Computed values

vdW-DF2 run on Rb₂AsOF₅ (I4mm), -1% isotropic strain within the (110) plane finished: computed band gap = 2.35 eV
PET-OMat-S (machine-learned potential) run on Nb₅VN₃ (Cm) finished: bulk modulus = 237 GPa
DFT-PBEsol run on InAlSb2 (R3m), +1.5% biaxial strain in the (0001) plane finished: computed smallest direct gap = 0.340 eV
DFT-PBEsol run on MgZn2O3 (Cmc21) finished: lowest optical phonon at the zone centre (negative if imaginary) = 77.82 cm⁻¹, mean lattice thermal conductivity at 300 K = 24.99 W/(m K), mean lattice thermal conductivity at 300 K with a single isotope of each element = 26.70 W/(m K)
DFT-PBEsol run on 4H-metallic silver (P6₃/mmc) finished: density of states within about 0.2 eV of the Fermi level = 0.273 states/eV per atom, mean Fermi velocity = 13.52 10⁵ m/s
DFT (LDA) run on B20 nickel monosilicide finished: volume = 10.9 Å³/atom; vs observed: NiSi (Pnma): volume = 12.10 Å³/atom (diffraction)
HISS run on CuTlO₂ (R-3m) finished: lowest optical phonon at the zone centre (negative if imaginary) = 113.2 cm⁻¹
r2SCAN+D3(BJ) run on ScHAt₂ (P6₃/mmc) finished: hole mass (harmonic mean over directions) = 0.863 m_e